DFT results

r²SCAN+rVV10 run on monoclinic GePbS8Sn6 [Pm, No. 6] finished: cell volume per atom = 24 Å3/atom
r2SCAN run on trigonal Cu5LaSi [P3, No. 143] finished: cell volume per atom = 16 Å3/atom
r2SCAN run on GeS2 [Ibam] finished: cell volume per atom = 28 Å3/atom; vs measured: GeS2 (I-42d): volume = 22.88 Å³/atom (diffraction)
r2SCAN run on hexagonal CsF3V [P6_3/mmc, No. 194] finished: cell volume per atom = 18 Å3/atom
r²SCAN+rVV10 run on La2HfO4 [P3m1] finished: cell volume per atom = 17 Å3/atom
r2SCAN run on orthorhombic BiO4Os [Pnna, No. 52] finished: cell volume per atom = 13 Å3/atom
r²SCAN+rVV10 run on monoclinic O6Rh2SnZn [Cm, No. 8] finished: cell volume per atom = 11 Å3/atom
r2SCAN run on orthorhombic AlGaO5Pt [Pnnm, No. 58] finished: cell volume per atom = 12 Å3/atom
r²SCAN+rVV10 run on orthorhombic AgHg2InTe4 [Pmn2_1, No. 31] finished: cell volume per atom = 34 Å3/atom
r²SCANh run on CuOsO3 [I4122] finished: cell volume per atom = 13 Å3/atom
r²SCAN+U run on orthorhombic trititanium pentaoxide [Cmc2_1, No. 36] finished: cell volume per atom = 12 Å3/atom; vs measured: Ti3O5 (Cmcm): volume = 10.77 Å³/atom (diffraction)
r²SCAN+rVV10 run on orthorhombic CuLiSiTe4Tl2 [Ima2, No. 46] finished: cell volume per atom = 29 Å3/atom
r²SCAN+U run on CrTiMoO6 [P21/c] finished: cell volume per atom = 10 Å3/atom
r²SCAN+rVV10 run on C5H4 [P1] finished: cell volume per atom = 8 Å3/atom
r2SCAN run on monoclinic LaN5Sr3W [P2_1/c, No. 14] finished: cell volume per atom = 18 Å3/atom
r2SCAN run on hexagonal GaPt3Ru3 [P6_3/m, No. 176] finished: cell volume per atom = 14 Å3/atom
r²SCAN+U run on rhombohedral Ca7O14SrV6 [R-3, No. 148] finished: cell volume per atom = 12 Å3/atom
r²SCAN+rVV10 run on monoclinic As2Nb3Rh2 [P2_1/m, No. 11] finished: cell volume per atom = 16 Å3/atom
r²SCAN+rVV10 run on monoclinic Nb2O7Si [C2, No. 5] finished: cell volume per atom = 12 Å3/atom
r2SCAN run on chalcopyrite silver selenogallate finished: cell volume per atom = 25 Å3/atom; vs measured: volume = 24.26 Å³/atom (diffraction)
r2SCAN run on hexagonal B3Fe [P-6m2, No. 187] finished: cell volume per atom = 7 Å3/atom
r²SCAN+rVV10 run on tetragonal BiFeNi2 [I4/mmm, No. 139] finished: cell volume per atom = 16 Å3/atom
r2SCAN run on trigonal C4Mn2V3 [P-3m1, No. 164] finished: cell volume per atom = 9 Å3/atom
r²SCAN+rVV10 run on LiAlHO [Pm], no spin finished: cell volume per atom = 10 Å3/atom